Benchmark for tetragonal Fe2B (I4/mcm)

### Volume
| source | value | notes |
|---|---|---|
| SevenNet-l3i5 (machine-learned potential) | 9.025 Å³/atom | calculated |
| PBE0 | 9.36 Å³/atom | calculated |
| HSE06+D3 | 9.11 Å³/atom | calculated |
| HSEsol | 9.16 Å³/atom | calculated |
| LDA | 8.23 Å³/atom | calculated |
| RPBE | 9.25 Å³/atom | calculated |
| SOGGA | 8.56 Å³/atom | calculated |
| optB88-vdW | 8.98 Å³/atom | calculated |
| PBEsol | 8.617 Å³/atom | calculated |
| PBE+D3 | 8.74 Å³/atom | calculated |
| PBE | 8.99 Å³/atom | calculated |
| r2SCAN | 9.15 Å³/atom | calculated |
| r2SCAN+rVV10 | 9.078 Å³/atom | calculated |
| vdW-DF2 | 9.52 Å³/atom | calculated |
| experiment | 9.24 Å³/atom | diffraction |

### Lattice constant c
| source | value | notes |
|---|---|---|
| HSEsol | 4.254 Å | calculated |
| RPBE | 4.273 Å | calculated |
| PBEsol | 4.179 Å | calculated |
| vdW-DF-cx | 4.184 Å | calculated |
| PBE | 4.231 Å | calculated |
| B3LYP | 4.362 Å | calculated |
| PBE0 | 4.305 Å | calculated |
| HSE06 | 4.238 Å | calculated |
| LDA | 4.066 Å | calculated |
| r2SCAN | 4.236 Å | calculated |
| r2SCAN+D4 | 4.223 Å | calculated |
| optB86b-vdW | 4.204 Å | calculated |
| r2SCANh | 4.289 Å | calculated |
| optB88-vdW | 4.236 Å | calculated |
| experiment | 4.249 Å | - |
| experiment | 4.24 Å | tetragonal |
| experiment | 4.248 Å | CuAl2 type |

### Band gap
| source | value | notes |
|---|---|---|
| TM | 0.00 eV | calculated |
| WC | 0.00 eV | calculated |
| MS2 | 0.00 eV | calculated |
| BLYP | 0.00 eV | calculated |
| LAK | 0.00 eV | calculated |
| LDA | 0.00 eV | calculated |
| PBEsol+SOC | 0.00 eV | calculated |
| HSE06 | 0.00 eV | calculated |
| PBEsol | 0.00 eV | calculated |
| HISS | 0.00 eV | calculated |
| MS-PBEl | 0.00 eV | calculated |
| optB86b-vdW | 0.00 eV | calculated |
| r2SCAN | 0.00 eV | calculated |
| PBE | 0.00 eV | calculated |
| experiment | 0 eV | a metal, no gap |

### Resistivity at 300 K
| source | value | notes |
|---|---|---|
| PBEsol | 17 μΩ cm | calculated |
| phonons alone in PBEsol, with the spins held in order, at 300 K | 16.53 μΩ cm | calculated |
| experiment | 38 μΩ cm | 293 K |